Calculated properties

Pb3Sn3Se4S2 in P1 by HSE06 → calculated bandgap 0.7 eV
gallium(III) nitride (GaN) in P4_2/mnm, No. 136 by HSE06 → calculated bandgap 3.2 eV [experiment: GaN (phase not stated): band gap = 3.4 eV (direct, approximate)]
CdIn4P4S in R3m, No. 160 by HSE06 → calculated bandgap 1.3 eV
Cs3Au2Br in Immm by r2SCAN → calculated bandgap 2.9 eV
Al4HfTiO10 in Amm2, No. 38 by DD-r²SCANH → calculated bandgap 6.3 eV
GeSi2 in P-3m1, No. 164, biaxially strained by +1% in the (0001) plane by evGW@r²SCAN → calculated bandgap 1.1 eV
Tl2HfZrS4Cl2 in Pm, No. 6 by HISS → calculated bandgap 2.4 eV
Mg2ZnCu2O5 in Imm2, No. 44, using the Mg2ZnCd2O5 cell parameters by r²SCAN+rVV10 → calculated bandgap 0.0 eV
Na6B2AsP3 in R3, No. 146 by r2SCAN → calculated bandgap 2.1 eV
ScHfRuPt in F-43m by r2SCAN → calculated bandgap 0.0 eV
Ge7SSe5Te in R3m, No. 160 by r2SCAN (remark: doubtful: it relaxed to a cell whose proportions differ from the given one's by over 8%) → calculated bandgap 0.4 eV
Mo2Co5NiAl4 in I4/mmm, No. 139 by LDA → calculated bandgap 0.0 eV
LaNbO4 in I41/amd by HSE06 → calculated bandgap 5.7 eV [experiment: LaNbO4 (monoclinic fergusonite, C2/c): band gap = 4.35 eV (powder, UV-vis diffuse reflectance)]
BaCaTe2 in P4/mmm by LDA → calculated bandgap 1.6 eV
MgCd7SSe7 in P3m1 by EV93 → calculated bandgap 1.4 eV
LaYSe4 in C2/m, No. 12 by HSE06 → calculated bandgap 2.4 eV